Simulation summary

manganese oxide Mn₃O₄ [I4₁/amd]
functional: vdW-DF-cx
lattice constant a: 5.711 Å
c-axis lattice parameter: 9.347 Å
observed: a = 5.75, c = 9.42 Å (tetragonal)

titanium aluminum nitride Ti₂AlN [P6₃/mmc]
functional: PBE0
isotropic shear modulus: 136 GPa
E_iso: 324 GPa
ν_iso: 0.196
elastic modulus C11: 366 GPa
elastic modulus C12: 78.6 GPa
elastic modulus C13: 97.0 GPa
observed: shear modulus = 120 GPa (211 MAX phase), Young's modulus = 277 GPa (ultrasonic pulse echo), Poisson's ratio = 0.18 (MAX phase, hexagonal)

orthorhombic FeSe₂
functional: revPBE
longitudinal sound speed c_l: 5.74 km/s
transverse elastic wave velocity: 3.56 km/s
Debye temperature: 454 K
observed: Debye temperature = 366 K (calorimetric, low-temperature limit)

CaNb2O6 [Pbcn]
functional: r2SCAN+D3
high-frequency dielectric constant: 4.40

B2 RuHf
functional: vdW-DF3-opt2
formation energy per atom: -0.8 eV per atom
observed: formation enthalpy = -183.6 kJ/mol (calorimetry)

zirconium selenide ZrSe₃ [P2₁/m]
functional: SCAN
calculated smallest direct gap: 1.01 eV

cesium silver titanium sulfide Cs₂Ag₂TiS₄ [P4₂/mcm]
functional: DFT-PBEsol
formation energy per atom: -1.0 eV per atom

lithium calcium osmium oxide LiCa₃OsO₆ [R3̄c]
functional: optB88-vdW
longitudinal sound speed c_l: 6.01 km/s
transverse elastic wave velocity: 3.36 km/s
Debye temperature: 483 K

CoCO₃ [R3̄c]
functional: DFT-r2SCAN
energy of cohesion: 5.56 eV per atom

ferroelectric LiNbO3 [R3c]
functional: DFT (LDA)
high-frequency dielectric constant: 5.56
observed: electronic permittivity = 4.5 (single crystal, at 1060 nm, square of refractive index at 1.06 um)

BaHgSe2 [Pmc21]
functional: r2SCAN0
lattice constant a: 4.389 Å
cell length b: 15.014 Å
c-axis lattice parameter: 7.673 Å
observed: a = 4.358, b = 14.881, c = 7.59 Å (153 K, diffraction, on the paper's own axes)

B2 TlCl
functional: r2SCANh
ε_s: 63
observed: static permittivity = 31.9 (table mostly at 300 K)

copper zinc tin sulfide Cu₂ZnSnS₄ [I4̄]
functional: r2SCAN+D4
calculated E_g: 0.5 eV

AgSbO₃ [Fd3̄m]
functional: DFT-r2SCAN
lattice constant a: 10.285 Å
observed: a = 10.32 Å (pyrochlore type, X-ray powder diffraction)

ZrSeS [P3m1]
functional: DFT-r2SCAN
formation energy per atom: -1.7 eV per atom

β-FeSe [P4/nmm]
functional: vdW-DF2
longitudinal sound speed c_l: 2.88 km/s
transverse elastic wave velocity: 1.72 km/s
Debye temperature: 184 K
observed: Debye temperature = 210 K (calorimetric, specific heat)

cesium bismuth selenide CsBi₃Se₅ [Pnma]
functional: BLYP
formation energy per atom: -0.6 eV per atom

La2MgTiO6 [P21/c]
functional: r2SCAN+D3
high-frequency dielectric constant: 4.82

LiEuPSe4 [Ama2]
functional: revPBE
spin magnetic moment of Eu: 6.81 μ_B

cobalt tin sulfide Co₃Sn₂S₂ [R3̄m]
functional: BLYP
formation energy per atom: -0.2 eV per atom

monoclinic WO₂
functional: DFT-r2SCAN
formation energy per atom: -2.1 eV per atom
observed: formation enthalpy = -589.5 kJ/mol (298.15 K)

barium yttrium copper oxide Ba₂YCu₃O₇ [Pmmm]
functional: BEEF-vdW
spin magnetic moment of Cu: 0.00 μ_B

L12 Cu3Au [Pm-3m]
functional: HSE06+D3
elastic modulus C33: 205 GPa
elastic modulus C44: 91.5 GPa
elastic modulus C66: 91.5 GPa
observed: C44 = 66.3 GPa (fcc, single crystal, ordered)

Tl₆SI₄ [P4/mnc]
functional: BLYP
remark: it relaxed far from the starting structure
calculated smallest direct gap: 1.99 eV
observed: band gap = 2.04 eV (direct)